- Cd₅MgS₄Te₂ [No. 156]: PBEsol+D3 ΔEf -0.66 eV per atom
- Ti4RuIrSi4 [C2/m]: HSE ΔEf -0.86 eV per atom
- BCu₆Y₂ [No. 225]: HSE ΔEf 0.06 eV per atom
- magnesium zirconate [No. 167]: LDA (remark: doubtful: it includes the strain energy of another functional's geometry) ΔEf -3.41 eV per atom
- In₂N₄ScY [No. 12]: r2SCAN+rVV10 ΔEf -1.06 eV per atom
- Cu₃Sc [No. 194]: MACE-MPA-0 (machine-learned potential) ΔEf -0.17 eV per atom
- NbTa₂V₂ [No. 38]: PET-MAD-S 1.6 (machine-learned potential) ΔEf 0.00 eV per atom
- PdSbSr [No. 194]: PBEsol+SOC (remark: doubtful: it includes the strain energy of another functional's geometry) ΔEf -0.88 eV per atom
- NbTa₂W₅ [No. 25]: GGA-PBEsol ΔEf 0.08 eV per atom
- MnNi₂Sc₂Sn [No. 164]: r2SCAN+rVV10 ΔEf -0.46 eV per atom
- HfS₆Ti₂ [No. 162]: optPBE-vdW ΔEf -1.56 eV per atom
- arsenic selenide [No. 164]: rVV10 ΔEf -0.10 eV per atom [experimental value: As2Se3 (P21/c): formation enthalpy -85.9 kJ/mol (at 298 K, by fluorine combustion calorimetry)]